First-principles data

ZrSnSSe3 (P3m1) by vdW-DF-cx -> theoretical Eg 0.33 eV
YScGaN3 (yttrium scandium gallium nitride) (P3m1) by WC -> theoretical Eg 0.79 eV
Na2WSe4 (sodium tungsten selenide) (P-62m) by r2SCAN -> theoretical Eg 0.22 eV
W-Mo-Co-Al compound WMoCo2Al4 (Pmm2), +1% (001) biaxial strain by PBE (remark: not the ground state) -> theoretical Eg 0.00 eV
Zr3TaS8 (zirconium tantalum sulfide) (P2/m), keeping the Zr3TaSe8 lattice by PBE+D3(BJ) -> theoretical Eg 0.00 eV
CsBe2BO3F2 (R32) by HSE06 -> theoretical Eg 7.66 eV; vs observed: optical gap 8.23 eV (UV absorption edge)
VBrCl (Cm), at 2 GPa by LDA -> theoretical Eg 0.80 eV
Li-Au compound LiAu2 (P-3m1) by revPBE -> theoretical Eg 0.00 eV
yttrium orthotantalate (YTaO4) (P-4m2) by HSE06 -> theoretical Eg 3.99 eV; vs observed: YTaO4 (phase not stated): optical gap 5.2 eV (luminescence excitation spectrum)
manganese monoselenide (MnSe) (R-3m) by PBE0 -> theoretical Eg 3.22 eV; vs observed: MnSe (NaCl type, Fm-3m): band gap 2.5 eV
BaHfS2 (barium hafnium sulfide) (R3m) by PBE -> theoretical Eg 0.00 eV
GaB3N3P (Pmm2) by PBE+D3(BJ) -> theoretical Eg 1.45 eV